Calculated properties

Task: estimate the DFT-PBE result for Ru3MnO8 (space group C2/m) (+3% biaxial strain in the (001) plane, other dimensions held).
Answer: magnetic moment 0.16 μB/atom

Task: estimate the revPBE result for MnBaSe₂ (space group R3̄m) (at 6 GPa).
Answer: largest spin moment on one atom 4.305 μB

Q: What does DFT (LDA) give for Mo4STe7 (space group Pm) (+2.4% shear strain between [100] and [001])?
A: The energy relative to the unstrained cell is 0.847 meV/atom and the shear stress is 0.471 GPa.

Task: estimate the DFT-PBE result for Fe2Si5 (space group P4/mmm).
Answer: density of states within about 0.4 eV of the Fermi level 0.389 states/eV per atom

Task: estimate the DFT-PBEsol result for lanthanum aluminate (LaAlO₃) (space group P3m1).
Answer: density 5.436 g/cm³, mean distance to the nearest neighbour 2.046 Å, lattice constant a 3.531 Å, lattice constant c 6.052 Å and mean distance from the Al site to its 4 nearest neighbours 1.974 Å
Experiment gives LaAlO3 (rhombohedral perovskite, R-3c) a density of 6.51 g/cm³.

Task: estimate the DFT-PBEsol result for ordered Nb₀.₇₅Ta₀.₂₅O₂ (space group C222) (at 4 GPa) (remark: doubtful: the average over energy may be far from the value at the Fermi level itself, and can even change the other way).
Answer: density of states within about 0.4 eV of the Fermi level 0.202 states/eV per atom

Task: estimate the DFT-PBEsol result for AgCuNiSn (space group R3m) (at 10 GPa).
Answer: density of states within about 0.2 eV of the Fermi level 0.389 states/eV per atom

Task: estimate the DFT (LDA) result for ordered Hf₀.₅Zr₀.₅O₂ (space group P4̄m2) (+0.8% biaxial strain in the (001) plane).
Answer: volume 10.8 Å³/atom

Q: What does DFT (LDA) give for VAu4 (space group I4/m)?
A: The volume is 16.1 Å³/atom.

Task: estimate the PBE+U result for Ba5Co2SbO10 (space group P1).
Answer: formation energy -2.44 eV/atom

Task: estimate the MACE-MPA-0 (machine-learned potential) result for In₃Ru (space group P4₂/mnm).
Answer: volume 22.8 Å³/atom

Task: estimate the DFT-PBEsol result for anatase TiO2 (space group I41/amd) (+2.4% uniaxial strain along [001]).
Answer: lattice constant a 3.746 Å, lattice constant c 9.781 Å, density 3.865 g/cm³, mean distance to the nearest neighbour 1.925 Å, shortest distance from O to its first shell of neighbours 1.925 Å and longest distance from O to its first shell of neighbours 2.003 Å
As measured, unstrained TiO2 (anatase, I41/amd) has a = 3.782, c = 9.502 Å (single crystal, diffraction) and a density of 3.89 g/cm³.

Q: What does PET-OMAD-S+D3(BJ) (machine-learned potential) give for delafossite YCuO₂ (space group R3̄m) (+2.25% shear strain between [0001] and [1-100])?
A: The energy relative to the unstrained cell is 0.557 meV/atom and the shear stress is 0.375 GPa.

Q: What does MACE-MPA-0 (machine-learned potential) give for CoMnNa₂As₂ (space group P4̄m2) (+1.6% biaxial strain in the (110) plane)?
A: The volume is 19.1 Å³/atom.

Task: estimate the DFT-PBE result for CoAuSn2 (space group P-3m1).
Answer: density of states within about 0.2 eV of the Fermi level 0.546 states/eV per atom, mean Fermi velocity 6.253 10⁵ m/s, shear modulus (Hill average) 41.10 GPa, Young's modulus (Hill average) 108.2 GPa, elastic constant C11 140.7 GPa and elastic constant C12 77.79 GPa

Q: What does SCAN give for SiAl₂ (space group P3̄m1)?
A: The volume is 15.3 Å³/atom.